## intermetallic SrMnIn3 [#221], -1% strain applied along the [001] axis
r2SCAN+rVV10 results
largest local magnetic moment (spin contribution): 3.146 μB

## magnesium chromium fluoride MgCrF5 [#15], spin-parallel state
DFT (r2SCAN) results
largest local magnetic moment (spin contribution): 2.737 μB

## Pt2Se5Te3V2 [#156]
hybrid DFT (HSE06) results
largest local magnetic moment (spin contribution): 1.620 μB

## intermetallic LiMgCoPb [#216]
DFT (r2SCAN) results
remark: doubtful
largest local magnetic moment (spin contribution): 1.759 μB

## nickel molybdenum oxide NiMoO4 [#63], AFM ↑↓↑↓
rVV10+U results
largest local magnetic moment (spin contribution): 1.817 μB
energy measured from the state obtained with initially parallel spins: -2.627 meV per Ni atom
expt.: NiMoO4 (C2/m): ordered moment = 1.62 μB (for Ni, 1.5 K, neutron powder diffraction)

## manganese oxide MnO [#8], 4 GPa
DFT (r2SCAN) results
largest local magnetic moment (spin contribution): 4.306 μB
expt.: MnO (Fm-3m) at ambient pressure: ordered moment = 5 μB (for Mn, neutron diffraction)

## CuO8Sb2Sr2 [#12], using the Sr2CuP2O8 cell parameters
HLE17 results
largest local magnetic moment (spin contribution): 0.555 μB

## Na2HgMnCl6 [R3], spins alternating (10-10) planes
v2-sregTM results
largest local magnetic moment (spin contribution): 4.431 μB

## Cs2RhF5 [P4/mmm]
DFT (r2SCAN) results
largest local magnetic moment (spin contribution): 0.000 μB

## francium potassium manganese fluoride FrKMnF5 [#47], +1.8% shear deformation between [001] and [100]
AK13 results
largest local magnetic moment (spin contribution): 3.788 μB

## C4H12Br4CuN2 [#15], 9 GPa
r2SCAN+D4 results
largest local magnetic moment (spin contribution): 0.473 μB

## C10H14FeN4O12 [#2]
TASK results
largest local magnetic moment (spin contribution): 3.877 μB

## Cu4GeNi2O10Si [#8], +0.75% strain applied along the [001] axis
DFT (r2SCAN) results
largest local magnetic moment (spin contribution): 1.696 μB
total energy per atom referenced to zero strain: 0.416 meV/atom
axial stress under uniaxial loading (tensile positive): 1.559 GPa

## Cr2Te2BrI [Pmm2], spins ferromagnetic
HSE03 results
largest local magnetic moment (spin contribution): 3.336 μB

## intermetallic FeIr2 [#164], spin-parallel state
AM05 results
largest local magnetic moment (spin contribution): 2.389 μB

## AlBMnO6Sn [#146], using the HgAlBSnO6 cell parameters
DFT (LDA) results
largest local magnetic moment (spin contribution): 4.532 μB